Calculated properties

| compound | space group | system | method | remark | formation energy from the elements [eV/atom] | measured |
|---|---|---|---|---|---|---|
| TiFeSn | F-43m | - | DFT-LDA | doubtful: it includes the strain energy of another functional's geometry | -0.13 | - |
| AsSbSe2Te | - | sheet | r2SCAN meta-GGA | doubtful: it includes the strain energy of another functional's geometry | -0.07 | - |
| CsSnIClBr | Pmm2 | superlattice with a 2 + 2 repeat | DFT (PBEsol) | - | -1.29 | - |
| Ag3Au3In2 | P-6m2 | - | PET-OMAD-S (machine-learned potential) | - | -0.10 | - |
| Au2AgIn | Pmm2 | - | DFT (PBEsol) | - | -0.15 | - |
| ZrNbN2 | P4/mmm | - | PET-OMAD-S (machine-learned potential) | - | -1.56 | - |
| L21 Ni2MnIn | - | - | DFT (PBEsol) | - | -0.08 | formation enthalpy = -98 kJ/mol (give or take 0.021, by direct reaction calorimetry) |
| NiTa2 | Fm-3m | - | DFT (PBE) | doubtful: it includes the strain energy of another functional's geometry | 0.33 | - |
| ZrWN2 | P-6m2 | - | revPBE | doubtful: it includes the strain energy of another functional's geometry | -0.73 | - |
| NbMoS4 | Cm | - | rVV10 | - | -1.06 | - |
| Ta2SnSiC4 | P3m1 | 3 + 3 superlattice | PET-MAD-S 1.6 (machine-learned potential) | - | 0.19 | - |
| AuPd2 | P-3m1 | - | DFT (PBE) | doubtful: it includes the strain energy of another functional's geometry | -0.01 | - |
| BaAsBr | Cc | - | WC | doubtful: it includes the strain energy of another functional's geometry | -1.19 | - |
| Co2NiPdSi3Ge | Pm | superlattice with a 1 + 1 repeat | DFT (PBEsol) | doubtful: it includes the strain energy of another functional's geometry | -0.52 | - |
| FePt2Ni | P4/mmm | - | RPBE | doubtful: it includes the strain energy of another functional's geometry | -0.22 | - |
| W2SiGe | Pmm2 | - | r2SCAN meta-GGA | - | 0.12 | - |
| Cu6GaSn | P-6m2 | superlattice with a 1 + 1 repeat | WC | - | -0.04 | - |
| Co2Ni2SiGe3 | Pm | superlattice with a 1 + 1 repeat | vdW-DF-cx | - | -0.32 | - |
| Bi2S3 | - | sheet | r2SCAN+D4 | - | -0.44 | - |
| CuTaO3 | R-3c | - | MACE-MPA-0 (machine-learned potential) | - | -2.14 | - |
| Co4AgAuZn2 | P2/m | superlattice with a 1 + 1 repeat | PET-OMat-S (machine-learned potential) | - | 0.18 | - |
| InGaSb2 | C222 | - | rSCAN | doubtful: it includes the strain energy of another functional's geometry | 0.02 | - |
| ScAlIn2N4 | P2/c | 2 + 2 superlattice | PET-OMat-S (machine-learned potential) | - | -0.57 | - |
| HgAlGaS4 | I-4 | superlattice with a 1 + 1 repeat | DFT (PBE) | doubtful: it includes the strain energy of another functional's geometry | -0.68 | - |
| GaNiZn2Sb2 | P-4m2 | 1 + 1 superlattice | DFT (PBEsol) | - | -0.03 | - |
| Ti4AlInN2 | P-3m1 | superlattice with a 2 + 2 repeat | r2SCAN meta-GGA | - | -1.26 | - |
| MnFeCo2Pt2Ni2 | Pmmm | 1 + 1 superlattice | BLYP | - | -0.16 | - |
| Nb6IrAu | Pm-3 | superlattice with a 1 + 1 repeat | DFT-LDA | - | -0.27 | - |
| InAlGaN2Sb | Cm | superlattice with a 1 + 1 repeat | MACE-MPA-0 (machine-learned potential) | - | -0.32 | - |
| MgVP2 | P63/mmc | - | r2SCAN meta-GGA | doubtful: it includes the strain energy of another functional's geometry | -0.60 | - |
| Rb4KNaAu2O2 | P4/mmm | superlattice with a 1 + 1 repeat | SevenNet-l3i5 (machine-learned potential) | - | -0.74 | - |
| Sb2Se2Te | - | sheet | r2SCAN+D3(BJ) | - | -0.14 | - |